First-principles data

With HSE06, we obtain for bct Si [I4/mmm] (at 4 GPa) a calculated E_g of 0.64 eV. Experimentally, Si (diamond cubic, Fd-3m) at ambient pressure has a band gap of 1.12 eV (300 K, absorptance spectroscopy with Tauc analysis).

With GW (G0W0 from HSE06), we obtain for carbon [Fd3̄m] (shear strain of +1.12% between the [001] and [110] directions) a calculated E_g of 5.88 eV. In the lab, unstrained C (diamond, Fd-3m) shows a band gap of 5.5 eV (298 K).

With LDA, we obtain for Ba2NF [R-3m] (at 8 GPa) a calculated E_g of 0.41 eV.

With SCAN0, we obtain for GaAl2As3 [P3m1] a calculated E_g of 2.75 eV.

Calculations on HfZr2Se6 [P-31m] with HSE06+D3 yield a calculated E_g of 1.04 eV.

With N12, we obtain for BiBr3 [C2/m] (-0.5% biaxial strain in the (001) plane) a calculated E_g of 2.74 eV.

With GW (G0W0 from PBE), we obtain for VMo [Pm3̄m] a calculated E_g of 0.00 eV.

Calculations on SnZn₄Se₅ [Imm2] (+0.5% isotropic strain within the (001) plane) with DD-RSH-CAM yield a calculated E_g of 1.56 eV.

With QSGW, we obtain for α-germanium(II) selenide a calculated E_g of 1.46 eV. Experiment gives it a band gap of 1.2 eV (optical).

Calculations on Hg₆SeSTe₄ [C2] with r2SCAN+rVV10 yield a calculated E_g of 0.77 eV.

Calculations on Ga₃Al₂BAs₆ [P3m1] (+1.6% isotropic strain within the (0001) plane) with CAM-B3LYP yield a calculated E_g of 3.17 eV.

Calculations on Ga2PAs [P3m1] (+1% biaxial strain in the (0001) plane, other dimensions held) with EV93 yield a calculated E_g of 1.19 eV. In the lab, unstrained GaP0.5As0.5 (alloy, F-43m) shows a band gap of 2.05 eV.

With LDA, we obtain for Bi₂Se₂IBr [Pm] a calculated E_g of 1.10 eV.

With r2SCAN, we obtain for ScAl₃N₄ [Amm2] (at a pressure of 10 GPa) a calculated E_g of 3.33 eV.

With HISS, we obtain for NbMo4 [R-3m] (on the lattice of VMo4) a calculated E_g of 0.00 eV.

Calculations on Co2ZnSi2 [P4/mbm] with HSE06 yield a calculated E_g of 0.00 eV.

With SCAN, we obtain for Cd3HgS2Te2 [R3m] a calculated E_g of 0.00 eV.

Calculations on Sr₂PtSe [R3̄m] (constrained to the Ba₂PtSe lattice) with LDA yield a calculated E_g of 1.10 eV.

Calculations on erbium orthoaluminate [R3̄c] with HSE06 yield a calculated E_g of 5.58 eV.

Calculations on Cs₂K₂Cd₂Te₃Se [C2] with HSE06 yield a calculated E_g of 1.49 eV.

Calculations on orthorhombic LaYO3 [Pnma] (-1.2% biaxial strain in the (001) plane) with GW (G0W0 from PBEsol) yield a calculated E_g of 7.41 eV.

Calculations on ZnCd4SSe4 [Imm2] (+3% shear strain between [100] and [010]) with evGW@r2SCAN yield a calculated E_g of 1.72 eV.

Calculations on Ti2Rh2AsP [P-4m2] (on the lattice of Zr2Rh2AsP) with optB88-vdW yield a calculated E_g of 0.83 eV.

Calculations on CoGe2 [Fm-3m] (on the lattice of CoSi2) with LDA yield a calculated E_g of 0.00 eV. When unstrained CoGe2 (phase not stated) is measured, the band gap is 0 eV (metallic, no gap).

Calculations on FrRbAg₂Te₂ [P3̄m1] (shear strain of +3.38% between the [112̄0] and [11̄00] directions) with HISS yield a calculated E_g of 1.44 eV.

Calculations on HfTi₂S₆ [P3̄1m] with DD-RSH-CAM yield a calculated E_g of 1.08 eV.

Calculations on zinc diarsenide [P3̄m1] with HSE06 yield a calculated E_g of 0.00 eV. Experiment gives ZnAs2 (P21/c) a band gap of 0.92 eV.

With HSE06, we obtain for CdH₄O₂BrCl [Cm] (constrained to the MgH₄O₂BrCl lattice) a calculated E_g of 4.65 eV.

With LDA, we obtain for BaCuO4 [P-1] a calculated E_g of 0.66 eV.

Calculations on BiSbGeO₅ [Cm] (uniaxial [001] strain of +2.4%, laterally clamped) with HSE06 yield a calculated E_g of 3.43 eV.

Calculations on Ru₃RhSn₈ [P422] (+2% isotropic strain within the (100) plane) with r2SCAN yield a calculated E_g of 0.00 eV.

Calculations on Mg₂HfZrN₄ [P2/m] with HSE06 yield a calculated E_g of 2.11 eV.